First-principles data

[r2SCAN meta-GGA] CoGe2 [I4/mcm]: C33 = 273.7 GPa, C44 = 49.83 GPa, isotropic Poisson ratio (VRH) = 0.283, longitudinal sound velocity vl (polycrystalline) = 5.538 km/s, polycrystalline transverse sound velocity = 3.048 km/s, Debye temperature (elastic) = 423.0 K
[r2SCAN+SOC] RaMoF6 [R-3m]: net spin moment = 0.2 μ_B/atom
[GGA-PBEsol] FeB [Cmcm], +0.5% uniaxial strain along [010]: local orbital moment on the most magnetic species = 0.028 Bohr magnetons, ΔE vs. the undeformed cell = 0.229 meV/atom, σ (uniaxial, tension positive) = 1.773 GPa
[GGA-PBEsol] B2 CoFe [Pm-3m]: ΔHf = 0.0 eV per atom
[r2SCAN+rVV10] C2H8ClN5O [P-1]: mean atomic volume = 9 Å3/atom [observed: volume 9.67 Å³/atom (120 K, diffraction)]
[r2SCAN meta-GGA] ScIn3S6 [R-3]: mean atomic volume = 22 Å3/atom
[rVV10] MnIrO4 [Pmc21]: ΔHf = -1.2 eV per atom
[BEEF-vdW] UHg2 [P6/mmm]: net spin moment = 1.2 μ_B/atom
[HSE06 hybrid DFT] Ga4BPAs4 [Imm2], biaxial ε∥ = -1%, (100) plane: longest Ga–X distance (X = first-shell neighbor) = 2.415 Å, perpendicular strain ε⊥ along the (100) normal = 0.541 %
[r2SCAN meta-GGA] In5BAs6 [Pm], biaxial ε∥ = +1%, (001) plane: mean atomic volume = 26 Å3/atom
[GGA-PBEsol] NbTaC2 [P3m1]: DOS within ~0.4 eV of EF = 0.423 states/eV per atom
[r2SCAN meta-GGA] TlH3Cu2S2O10 [C2/m]: mean atomic volume = 11 Å3/atom
[GGA-PBEsol] Ru2Co3Rh [Pmm2]: DOS within ~0.2 eV of EF = 1.438 states/eV per atom, maximum site-projected spin moment = 1.281 Bohr magnetons
[HSE12s] C6H14Te5 [C2], under 3 GPa: calculated bandgap = 2.8 eV
[GW (G0W0@HSE06)] SiH8 [I-4m2], at 1 GPa: calculated bandgap = 11.0 eV
[rVV10] C20H10N4S2 [P-1], under 1 GPa: mean atomic volume = 10 Å3/atom